DFT results

We ran r2SCAN+U+rVV10 on Cl₅MnMo in C222₁ and found that its theoretical bandgap is 3.25 eV.
We ran hybrid DFT (HSE06) on cubic GeO₃Sr and found that its theoretical bandgap is 2.13 eV. Experiment gives it a band gap of 2.7 eV (cubic perovskite).